Calculations on Sr2CrMn2As2O2 [I4/mmm] with hybrid DFT (HSE06) yield a computed least direct gap of 1.63 eV.

Calculations on barium cuprate (BaCuO2) [Cmcm, no. 63] with r²SCAN+U yield a computed least direct gap of 1.64 eV.

Calculations on ZnScO2 [P2/m, no. 10] with DFT (r2SCAN) yield a computed least direct gap of 2.36 eV.

Calculations on CsTaS4 [Cm, no. 8] with hybrid DFT (HSE06) yield a computed least direct gap of 2.12 eV, a density of 3.02 g/cm³ and an energy above competing phases of 39 meV/atom.

With hybrid DFT (HSE06), we obtain for ZrOSe [P4/nmm, no. 129] a computed least direct gap of 1.32 eV and a computed band gap with spin-orbit coupling of 1.16 eV.

With r²SCAN+rVV10, we obtain for GaSnTaO6 [P6322] a computed least direct gap of 3.40 eV.

Calculations on TeS7 [P21/c] with hybrid DFT (HSE06) yield a computed least direct gap of 2.62 eV.

With DFT (r2SCAN), we obtain for BaY2TiO6 [Cmc21] a computed least direct gap of 4.27 eV.

With hybrid DFT (HSE06), we obtain for GaV2O4 [I-4m2, no. 119] a computed least direct gap of 1.08 eV, a density of 5.37 g/cm³ and an energy above competing phases of -12 meV/atom.

Calculations on Ga2SiTe [I-42d] with hybrid DFT (HSE06) yield a computed least direct gap of 1.55 eV.

Calculations on chalcopyrite silver thiogallate with r²SCANh yield a computed least direct gap of 2.26 eV, a computed band gap with spin-orbit coupling of 2.25 eV, a density of 4.67 g/cm³ and an energy above competing phases of -77 meV/atom. Experimentally, AgGaS2 (I-42d) has a band gap of 2.56 eV, a band gap of 2.7 eV and a density of 4.58 g/cm³.

Calculations on stishovite (silicon dioxide) with PBE0 yield a computed least direct gap of 8.54 eV, a density of 4.29 g/cm³ and an energy above competing phases of 175 meV/atom. Experiment gives it an optical gap of 8.75 eV (single crystal, 290 K, optical absorption threshold) and a density of 4.287 g/cm³ (stishovite, calculated from cell).

Calculations on ThCuAsSe [P3m1, no. 156] with hybrid DFT (HSE06) yield a computed least direct gap of 2.17 eV and a computed band gap with spin-orbit coupling of 1.51 eV.

With hybrid DFT (HSE06), we obtain for Bi2MnO6 [P312, no. 149] a computed least direct gap of 2.21 eV.

With hybrid DFT (HSE06), we obtain for WPN3 [P-6m2, no. 187] a computed least direct gap of 2.32 eV and a computed band gap with spin-orbit coupling of 1.76 eV.

Calculations on barium zirconium borate (BaZr(BO3)2) [R-3c, no. 167] with hybrid DFT (HSE06) yield a computed least direct gap of 6.03 eV.

With r²SCANh, we obtain for Pd2TiO6 [P42/mnm, no. 136] a computed least direct gap of 1.37 eV, a computed band gap with spin-orbit coupling of 1.21 eV, a density of 6.32 g/cm³ and an energy above competing phases of 38 meV/atom.

With r²SCAN+rVV10, we obtain for Al2O2(CO3) [Pca21, no. 29] a computed least direct gap of 6.29 eV.

Calculations on CaFe2(CO3)4 [R-3, no. 148] with r²SCAN+U yield a computed least direct gap of 2.49 eV.

Calculations on BiCuNi2O6 [C2/m, no. 12] with r²SCAN+U+rVV10 yield a computed least direct gap of 0.22 eV.

With r²SCAN+rVV10, we obtain for selenium (Se) [P41, no. 76] a computed least direct gap of 0.56 eV. Measurements on Se (P3221) find a smallest direct gap of 1.95 eV (at an unstated temperature).

Calculations on CoFe4F15 [P21/m] with r²SCAN+U yield a computed least direct gap of 2.25 eV.

With hybrid DFT (HSE06), we obtain for AlSiAsTe [F-43m] a computed least direct gap of 2.38 eV, a computed band gap with spin-orbit coupling of 2.29 eV, a density of 2.24 g/cm³ and an energy above competing phases of 204 meV/atom.

Calculations on NH4CrCl3 [Cc, no. 9] with r²SCAN+rVV10 yield a computed least direct gap of 0.37 eV.

With hybrid DFT (HSE06), we obtain for Cs2PbCdO4 [I-4, no. 82] a computed least direct gap of 2.33 eV and a computed band gap with spin-orbit coupling of 2.34 eV.

Calculations on Cs2TaNBr4 [P4mm, no. 99] with HSEsol yield a computed least direct gap of 2.41 eV, a density of 4.68 g/cm³ and an energy above competing phases of 156 meV/atom.

Calculations on Ba2VO4 [I4/mmm, no. 139] with r²SCAN+U yield a computed least direct gap of 1.26 eV.

Calculations on Cd3TeSe2 [Imm2, no. 44] with hybrid DFT (HSE06) yield a computed least direct gap of 1.35 eV and a computed band gap with spin-orbit coupling of 1.18 eV.

With hybrid DFT (HSE06), we obtain for NiCoO3 [R3, no. 146] a computed least direct gap of 2.31 eV, a density of 6.35 g/cm³ and an energy above competing phases of 140 meV/atom.

Calculations on SrCaAgF5 [Pna21, no. 33] with DFT (r2SCAN) yield a computed least direct gap of 3.33 eV.

Calculations on Al2WO6 [P321, no. 150] with hybrid DFT (HSE06) yield a computed least direct gap of 4.05 eV and a computed band gap with spin-orbit coupling of 4.01 eV.

With hybrid DFT (HSE06), we obtain for HgZnF4 [Cmc21, no. 36] a computed least direct gap of 3.75 eV and a computed band gap with spin-orbit coupling of 3.55 eV.